| Crystal | Space group | System | Method | Result | expt. |
|---|---|---|---|---|---|
| Fe₅B₂Si | No. 140 | under 12 GPa | BEEF-vdW | net moment 0.97 μB/atom | Fe5B2Si (tetragonal Cr5B3 type, I4/mcm) at ambient pressure: saturation moment per atom 1.133 μB (ceramic, 5 K, SQUID magnetometry) |
| tantalum disulfide (TaS₂) | No. 166 | - | TM | density of states within about 0.2 eV of the Fermi level 0.519 states/eV per atom | - |